Simulation summary

Experiment gives LaOBr (P4/nmm) at ambient pressure an optical gap of 5.35 eV (powder, diffuse reflectance edge). M06-2X predicts that lanthanum oxybromide (P4/nmm) (pressurized to 1 GPa) has a computed E_g^dir of 7.892 eV.
M05-2X gives Mg₃Te₂S (Cc) (+1.5% biaxial strain in (001), no Poisson relaxation) a computed E_g^dir of 5.008 eV.
DD-PBE0 gives strontium molybdate (C2/c) a computed E_g^dir of 5.340 eV.
HSE06 gives Ca2SnSe2S (Imm2) (+0.75% biaxial strain in the (001) plane) a computed E_g^dir of 1.844 eV.
r2SCANh predicts that GeSi₇ (P3m1) (-1.5% biaxial strain in (101̄0), no Poisson relaxation) has a computed E_g^dir of 1.593 eV.
HSE06 gives CdSr₄S₅ (I4/mmm) a computed E_g^dir of 2.782 eV, a direction-averaged hole mass m_h (harmonic mean) of 0.655 m0, a Voigt–Reuss–Hill shear modulus of 33.22 GPa, a polycrystalline Young's modulus (Hill) of 82.59 GPa, a C11 of 94.24 GPa and a C12 of 39.31 GPa.
r2SCAN gives MgCaLi₂Br₄Cl₂ (P1) (uniaxial strain ∥ [010]: +1%) a computed E_g^dir of 5.396 eV.
HSE06 predicts that Ga₂BAs₃ (Imm2) has a computed E_g^dir of 1.616 eV.